| Compound | Symmetry | System | Method | Remark | Calculated bandgap energy [eV] | measured |
|---|---|---|---|---|---|---|
| W3Ru8Al | R3m | - | PBEsol | - | 0.0 | - |
| Cu2SSe | P3m1 | - | HSEsol | - | 0.0 | - |
| SnPtS4 | P2/m | -2% biaxial strain in the (100) plane | HSE06@PBE | - | 1.5 | - |
| InAu2As | Pmn21 | - | PW91 | - | 0.0 | - |
| Zn3MgHg2Se6 | Cc | - | HSE06@PBE | - | 1.5 | - |
| Sc3C2Br | P-3m1 | - | PBEsol | - | 0.4 | - |
| SiMoO5 | Amm2 | - | HSE06 | - | 0.0 | - |
| ordered SnSe1.25S0.75 | Cm | ε_[100] = -0.5%, uniaxial | HSE06@PBE | - | 1.0 | - |
| Zn2NBr | Pnma | +2.4% biaxial strain in the (100) plane | HSE06@PBE | - | 2.8 | unstrained Zn2NBr (Pna21): band gap 3.28 eV |
| Lu2Ge2O5 | P-3m1 | - | PW91 | - | 0.7 | - |
| D03 SnNi3 | - | - | r2SCAN | - | 0.0 | SnNi3 (P63/mmc): band gap 0 eV (metallic, no gap) |
| InSe (indium monoselenide) | - | nanosheet, -1.2% in-plane uniaxial strain perpendicular to the shortest lattice vector | PBE | - | 1.5 | - |
| Hf3Si3N8 | P-6 | - | RPBE | - | 2.3 | - |
| TiSnBa2O6 | Amm2 | using the Pb2SnTiO6 cell parameters | PBE | doubtful | 2.1 | - |
| wurtzite CdS | P63mc | - | PBE+D3(BJ) | - | 1.4 | band gap 2.42 eV (hexagonal) |
| Sn5C3 | Cm | - | LDA | - | 0.0 | - |
| AgK2SbS4 | Fddd | - | HSE06@PBE | - | 2.7 | - |
| CdI2-type magnesium bromide | - | +1% equibiaxial strain in (0001) | GW (G0W0 from PBE) | - | 6.3 | unstrained MgBr2 (P-3m1): band gap 8.2 eV |
| NaCl-type barium sulfide | - | - | HSE06@PBE | - | 3.1 | band gap 4.0 eV |
| BAlP2 | P3m1 | - | PW91 | - | 0.4 | - |
| Al2GaAsSb2 | P3m1 | -1% equibiaxial strain in (11-20) | PBE | doubtful: the gap is so narrow that the bands may be crossed or inverted | 0.1 | - |
| TiCsICl2 | P4/mmm | -2.25% strain along [100], no Poisson relaxation | PBE | - | 0.0 | - |
| TiO2 | P6222 | - | AM05 | - | 3.4 | TiO2 (phase not stated): band gap 3.03 eV (0 K) |
| AlTaO4 (aluminum tantalate) | P2/c | - | GW (G0W0 from PBE) | - | 5.4 | - |